Calculated properties

CdCu$_{2}$GeTe$_{2}$S$_{2}$ (Pmn2$_{1}$), (010) surface plane by r2SCAN => surface energy σ 0.16 J m-2
In$_{2}$Ca$_{2}$Se$_{5}$ (P$\bar{3}$m1) by r2SCAN+rVV10 => net spin moment 0.00 Bohr magnetons per atom
CdMgTeSe (R3m) by Boltzmann equation in r2SCAN+rVV10 => off-diagonal fraction κ$_{OD}$/κ$_{L}$ at room temperature (BTE, r2SCAN) 0.84 %, lattice thermal conductivity anisotropy ratio κ$_{max}$/κ$_{min}$ at room temperature (BTE, r2SCAN) 1.25, r2SCAN BTE phonon thermal conductivity κ$_{ph}$ in the direction of poorest heat conduction at room temperature 5.61 W m⁻¹ K⁻¹, mean relative phonon linewidth at room temperature (BTE, r2SCAN) 1.46 %, average lattice thermal conductivity at room temperature from the Boltzmann transport equation with r2SCAN 6.55 W m⁻¹ K⁻¹
spinel WNa$_{2}$O$_{4}$ by r2SCANh => theoretical band gap 6.67 eV
PbSe$_{3}$ (P2$_{1}$/m) by r2SCAN+rVV10 => enthalpy of formation -0.24 eV atom⁻¹
BaPdGe2 (Pmmn) by anisotropic Eliashberg theory in r2SCAN => superconducting transition temperature from anisotropic Eliashberg theory with the r2SCAN functional 0.2 K
TiV3O9 (Cc) by r2SCAN+U, with HSE06's ε∞ => ε$_{s}$ 27.7
Zn$_{9}$Cu$_{7}$ (Pm$\bar{3}$m), (110) surface plane by LDA => surface energy σ 1.45 J m-2
ordered Mg$_{0.5}$Hg$_{0.5}$Te (R3m), temperature: 300, mass of: Mg, mass: 200.6 by Boltzmann equation in r2SCAN, with Mg's mass set to 200.6 => r2SCAN Boltzmann-transport lattice thermal conductivity κ$_{lat}$ at room temperature, averaged over x, y and z, with the mass of one element artificially changed 1.72 W m⁻¹ K⁻¹, largest principal value of the r2SCAN BTE lattice thermal conductivity tensor at room temperature with the mass of one element artificially altered 1.77 W m⁻¹ K⁻¹, lowest directional κ$_{L}$ at room temperature (r2SCAN, phonon BTE, mass of one element altered) 1.62 W m⁻¹ K⁻¹, ratio of maximum to minimum directional lattice thermal conductivity at room temperature from the Boltzmann transport equation with r2SCAN and an altered atomic mass for one element 1.09, orientationally averaged lattice thermal conductivity κ$_{l}$ at room temperature with monoisotopic elements and mass substitution on one species (Peierls–Boltzmann equation, r2SCAN) 1.75 W m⁻¹ K⁻¹, average phonon linewidth-to-frequency ratio at room temperature from the r2SCAN Boltzmann transport equation with the mass of one element modified 4.33 %
ordered CdSe$_{0.8}$S$_{0.2}$ (I$\bar{4}$), temperature: 300 by r2SCAN+rVV10 => κ$_{L}$,c(300 K) from DFT (r2SCAN) + phonon BTE 5.32 W m⁻¹ K⁻¹
GaScZnO$_{4}$ (P4$_{3}$22) by HSE06 => theoretical minimum vertical gap between the valence and conduction bands 5.12 eV, bandgap calculated with spin–orbit coupling (SOC) 5.09 eV
AlMnFe$_{2}$ (I4/mmm) by phonons alone in PBEsol, with the spins held in order, at 300 K (remark: relaxed again into space group I4/mmm) => phonon-limited electron MFP at room temperature 1.0 nm, electron-phonon resistivity ρ$_{e}$-ph at room temperature 193.00 μΩ·cm
PdNiSi$_{2}$ (P2$_{1}$/m) by r2SCAN => electrical resistivity of a square nanowire 8 nm wide at room temperature (r2SCAN, with any SOC correction) 23.1 μΩ·cm, electron momentum relaxation time at room temperature (Drude model) 11.6 fs, phonon-limited resistivity at 77 K from the Ziman formula (r2SCAN, including any spin-orbit correction) 2.16 μΩ·cm, plasma energy ħω_p (r2SCAN) 5.19 eV, r2SCAN phonon-limited temperature coefficient of resistivity α at room temperature with any correction for spin-orbit coupling 0.377 % per K, resistivity along the most resistive direction divided by that along the least resistive (r²SCAN, any spin-orbit correction included) 1.14
SnIn$_{6}$Mg$_{2}$ (P$\bar{1}$) by r2SCAN => modulus of rigidity 11 GPa, Young modulus 31 GPa
YHf4N4 (I4/m) by r2SCAN => ρ$_{calc}$ 11.76 g/cc, signed distance to the hull of all other phases (positive above) 77 meV/atom, cohesive energy 7.16 eV atom⁻¹, DOS at the Fermi level 0.28 per eV per atom
Ba5Nb2O9(O2) (C2/c), (001) surface by r2SCAN (remark: may be polar) => surface energy σ 1.12 J m-2
Ba7B4S13 (C2/c) by HSE06 => enthalpy of formation -1.65 eV atom⁻¹
Zn$_{2}$Mo$_{3}$N (P4$_{1}$32) by r2SCAN (remark: without scattering by electrons; metallic, and in good metals electrons carry most of the heat; the lattice part leaves out scattering by electrons, so may be too high) => a-axis lattice thermal conductivity at room temperature (r2SCAN, phonon BTE) 3.55 W m⁻¹ K⁻¹, κ$_{L}$ along b at room temperature (r2SCAN, phonon BTE) 3.55 W m⁻¹ K⁻¹, κ$_{L}$,c(300 K) from DFT (r2SCAN) + phonon BTE 3.55 W m⁻¹ K⁻¹, isotopically pure average lattice thermal conductivity at room temperature (r2SCAN, BTE) 3.67 W m⁻¹ K⁻¹, LTC in the direction of easiest heat flow at room temperature from the phonon Boltzmann equation at the r2SCAN level 3.55 W m⁻¹ K⁻¹
Ta$_{4}$BaO$_{6}$ (P4/mmm) by r2SCAN => enthalpy of formation -2.67 eV atom⁻¹
Be4TeO7 (F-43m), temperature: 150 by r2SCAN => κ$_{L}$,c(150 K) from DFT (r2SCAN) + phonon BTE 229.32 W m⁻¹ K⁻¹
Y$_{4}$N$_{3}$ (R$\bar{3}$m) by r2SCAN => λ⟨ω²⟩ (r2SCAN, with any SOC correction) 284 meV², ω$_{log}$ (r2SCAN, with any SOC correction) 30.4 meV
Ni$_{16}$Nb$_{6}$Si$_{7}$ (Fm$\bar{3}$m) by r2SCAN => enthalpy of formation -0.62 eV atom⁻¹
AgGaGeSe4 (I-4) by r2SCANh => volume per atom 25.4 Å³/atom
MoSe$_{2}$ (R3m) by r2SCAN's bands fitted to HSE06's (with spin-orbit coupling) => band-gap energy of the bands employed, from HSE06 with spin-orbit coupling (SOC) 1.10 eV
Au$_{5}$Sr$_{7}$ (C2/m) by r2SCAN => rms Fermi velocity 3.96 10⁵ m/s, Drude plasma frequency for E ∥ a 2.44 eV, plasma frequency for light polarized along b 2.26 eV, ħω_p,c 2.52 eV
orthorhombic CrAg$_{2}$O$_{4}$ by r2SCAN => ρ$_{calc}$ 5.74 g/cc, signed distance to the hull of all other phases (positive above) -54 meV/atom, cohesive energy 4.11 eV atom⁻¹ [experiment: density 5.6 g/cm³]
defect chalcopyrite In$_{2}$ZnSe$_{4}$, (101) surface plane by r2SCAN+rVV10 => surface energy σ 0.68 J m-2
Sn$_{3}$Cd$_{2}$O$_{8}$ (C2/m) by r2SCAN => volume per atom 13.6 Å³/atom
Sn$_{2}$Ni$_{2}$Mg (Pmmn), (100) surface plane, no spin by r2SCAN => workfunction 4.48 eV
Cu$_{3}$BS$_{4}$ (I$\bar{4}$2m) by r2SCAN => lowest principal value of ρ$_{e}$-ph at room temperature from r2SCAN with any correction for spin-orbit interaction 26.44 μΩ·cm
gamma′-Fe$_{4}$N (Pm$\bar{3}$m) by r2SCAN => modulus of rigidity 20 GPa, Young modulus 58 GPa [experiment: Young's modulus 159 GPa (powder, nanoindentation)]
BiSe$_{2}$ (C2/m) by Boltzmann equation in r2SCAN+D4 => off-diagonal fraction κ$_{OD}$/κ$_{L}$ at room temperature (BTE, r2SCAN) 10.97 %, average lattice thermal conductivity at room temperature from the Boltzmann transport equation with r2SCAN 1.22 W m⁻¹ K⁻¹, mean relative phonon linewidth at room temperature (dispersion-corrected r2SCAN) 3.9 %, minimum over directions of the lattice thermal conductivity (LTC) at room temperature using r²SCAN with a dispersion correction 0.482 W m⁻¹ K⁻¹, lattice thermal conductivity anisotropy ratio κ$_{max}$/κ$_{min}$ at room temperature (BTE, r2SCAN) 4.27